Simulation summary

* rhombohedral Sr2AgO2Br (space group R-3m): DFT-PBEsol formation energy -2.07 eV atom⁻¹
* orthorhombic ZnV2O6 (space group Amm2), under biaxial strain of +2% in the (001) plane, other dimensions fixed: WC theoretical smallest valence-to-conduction band gap at the same k-point 1.598 eV; vs lab value: unstrained ZnV2O6 (C2/m): smallest direct gap = 2.6 eV (powder, diffuse reflectance)
* BaZnO2 (space group P3121), -2% uniaxial strain along [1-100]: hybrid DFT (HSE06) theoretical energy band gap 3.96 eV
* monoclinic MgPbSn2Te4 (space group P2/m): DFT-PBEsol bulk modulus 47 GPa
* cubic MgScIrCu (space group F-43m): HSE12s density of states within about 0.2 eV of the Fermi energy 0.419 states/eV per atom, mean magnitude of the group velocity on the Fermi surface 6.000 10⁵ m/s
* orthorhombic In3Ga2AsP4 (space group Imm2): DFT-PBEsol electron band mass 0.05 m₀
* inverse perovskite Sr3SnO: r2SCAN+D3(BJ) formation energy -1.76 eV atom⁻¹
* diamond cubic Sn, -0.5% (110) biaxial strain: DFT (LDA) density of states within about 0.2 eV of the Fermi energy 0.052 states/eV per atom, E_strain 0.422 meV atom⁻¹, average of the two in-plane principal stresses (tension taken as positive) -0.425 GPa
* triclinic GePb2Si2C4Sn (space group P1), [001] axis strained uniaxially by -1%: PET-MAD-S 1.6 (machine-learned potential) E_strain 0.991 meV atom⁻¹, uniaxial stress (+ tensile, − compressive) -1.956 GPa
* MgCuZn2Se4 (space group I-42m): MACE-MPA-0 (machine-learned potential) V/N 24.3 Å³/atom
* rhombohedral NaGaO2 (space group R-3m), +1% (0001) biaxial strain: DFT-PBEsol lowest Γ-point phonon frequency excluding acoustic modes (imaginary reported as negative) 166.4 cm⁻¹, average electronic part of the relative permittivity 3.606, long-wavelength refractive index n∞ averaged over polarisation directions 1.899, birefringence (ne − no) -0.203
* cubic MoNiAl2 (space group Fm-3m), under biaxial strain of +3% in the (001) plane, other dimensions fixed: DFT (LDA) lowest Γ-point phonon frequency excluding acoustic modes (imaginary reported as negative) 153.5 cm⁻¹
* In2Sb2S3Se3 (space group R3m): PET-OMAD-S+D3(BJ) (machine-learned potential) (remark: without LO-TO splitting) highest Γ-point phonon frequency 281 cm⁻¹
* MoAs2 (space group P63/mmc), on the lattice of CrAs2: HSE12s lowest Γ-point phonon frequency excluding acoustic modes (imaginary reported as negative) 50.67 cm⁻¹
* triclinic RbAsCl3F (space group P1): DFT (LDA) average electronic part of the relative permittivity 2.795, long-wavelength refractive index n∞ averaged over polarisation directions 1.672
* ScAgCuAl (space group F-43m): hybrid DFT (HSE06) theoretical energy band gap 0.00 eV
* tetragonal AgBGeO4 (space group I-4): mTASK (remark: doubtful) mh* (harmonic average over directions) 2.204 m₀
* cubic ZnHfPtPd (space group F-43m): DFT (r2SCAN) density of states within about 0.2 eV of the Fermi energy 0.472 states/eV per atom, mean magnitude of the group velocity on the Fermi surface 6.207 10⁵ m/s, polarization-averaged intraband plasma energy 5.624 eV, ρ × λ (directional average) 10.17 10⁻¹⁶ Ω m²
* hexagonal Ba2Ga3Si (space group P6/mmm), under biaxial strain of -3% in the (11-20) plane, other dimensions fixed: DFT (r2SCAN) (remark: without LO-TO splitting) highest Γ-point phonon frequency 344 cm⁻¹
* In5N2PAs2 (space group R3m): DFT (r2SCAN) density 5.815 g/cm³, average nearest-neighbour interatomic distance 2.360 Å, a 3.961 Å, unit-cell parameter c 49.37 Å, average first-shell bond length around the In site 2.433 Å
* zircon-type LaVO4: HSE06+BSE (remark: doubtful) electron–hole binding energy of the lowest direct excitonic state 1.072 eV, first bright exciton energy EX 3.912 eV, 589 nm refractive index with excitonic contributions included 2.118
* hexagonal ordered W0.8Mo0.2N (space group P-6m2): r2SCAN-L V/N 10.3 Å³/atom
* monoclinic Au2Al2S3Se (space group C2): DFT (r2SCAN) mh* (harmonic average over directions) 0.724 m₀
* rhombohedral Al5P2As2Sb (space group R3m): r2SCAN+D3(BJ)-ATM formation energy -0.54 eV atom⁻¹